First-principles data

Crystal, Space group, System, Theory, Remark, Result, expt.
ordered Sn0.2Si0.3Ge0.5, R3m, "under biaxial strain of -2.25% in the (11-20) plane, other dimensions fixed", PBE, -, density of states N(E) averaged over approximately EF ± 0.2 eV 0.064 states/eV per atom; strain energy per atom 12.65 meV atom⁻¹; mean in-plane stress (negative in compression) -3.610 GPa, -
Pt3Cd3Pb2, Pmm2, on the lattice of Pt3Cd3Sn2, rSCAN, doubtful, density of states N(E) averaged over approximately EF ± 0.2 eV 0.342 states/eV per atom, -
AuZn4Al5, Cm, using the AuCu4Al5 cell parameters, SCAN, -, density of states N(E) averaged over approximately EF ± 0.2 eV 0.339 states/eV per atom, -
TaV2NbSi4, Pmmm, at p = 12 GPa, PBEsol, -, density of states N(E) averaged over approximately EF ± 0.2 eV 0.613 states/eV per atom, -
HfNiGe2, Pmn21, uniaxial [001] strain of -1.2%, PBE, -, density of states N(E) averaged over approximately EF ± 0.2 eV 0.377 states/eV per atom, -
VSnS2Se2, P3m1, ε_biax = +1.6% in the (0001) plane, r²SCAN+D3(BJ), -, density of states N(E) averaged over approximately EF ± 0.2 eV 0.350 states/eV per atom; spin polarization near the Fermi level 80.21 %; largest on-site spin moment 1.443 μB; strain energy per atom 4.447 meV atom⁻¹; mean in-plane stress (negative in compression) 1.962 GPa, -
FeCo2NiB4, Amm2, uniaxial [001] strain of +2.4%, PBEsol, -, density of states N(E) averaged over approximately EF ± 0.2 eV 0.402 states/eV per atom; spin polarization near the Fermi level 7.71 %; largest on-site spin moment 0.462 μB; strain energy per atom 5.543 meV atom⁻¹; σ_uniaxial (tensile > 0) 9.392 GPa, -
RuAg, Cmmm, -, PBE, -, density of states N(E) averaged over approximately EF ± 0.2 eV 1.265 states/eV per atom; average Fermi velocity 3.730 10⁵ m/s; largest on-site spin moment 0.526 μB, -
InLiO, P4/mmm, ε_biax = +0.5% in the (001) plane, PBE, -, density of states N(E) averaged over approximately EF ± 0.2 eV 0.161 states/eV per atom; strain energy per atom 0.300 meV atom⁻¹; mean in-plane stress (negative in compression) 0.667 GPa, -
ordered Sn0.1Si0.4Ge0.5, R3m, "under biaxial strain of -3% in the (0001) plane, other dimensions fixed", LDA, -, density of states N(E) averaged over approximately EF ± 0.2 eV 0.094 states/eV per atom, -
Mg3Pd3As4, P-43m, -, AM05, doubtful, density of states N(E) averaged over approximately EF ± 0.2 eV 0.536 states/eV per atom, -
NbO2 (niobium dioxide), I41/amd, "under biaxial strain of +3% in the (001) plane, other dimensions fixed", WC, -, density of states N(E) averaged over approximately EF ± 0.2 eV 0.322 states/eV per atom, -
GdScSi4, I-4m2, using the GdYSi4 cell parameters, r2SCAN, -, density of states N(E) averaged over approximately EF ± 0.2 eV 0.410 states/eV per atom; spin polarization near the Fermi level -0.08 %; largest on-site spin moment 6.788 μB, -
fct iron platinum, -, -, optB88-vdW, -, density of states N(E) averaged over approximately EF ± 0.2 eV 0.682 states/eV per atom; average Fermi velocity 4.955 10⁵ m/s; spin polarization near the Fermi level -44.13 %; largest on-site spin moment 2.932 μB, "ordered moment = 2.8 μB (for Fe, by neutron diffraction, on a bulk sample)"
FeCoMnNi, Pmmm, "ε = +2% along [100], all other strain components zero", PBEsol, -, density of states N(E) averaged over approximately EF ± 0.2 eV 1.426 states/eV per atom; average Fermi velocity 2.497 10⁵ m/s; spin polarization near the Fermi level 36.75 %; largest on-site spin moment 1.719 μB; strain energy per atom 4.149 meV atom⁻¹; σ_uniaxial (tensile > 0) 5.991 GPa, -
RhIrO4, Cmmm, -, LAK, -, density of states N(E) averaged over approximately EF ± 0.2 eV 0.510 states/eV per atom, -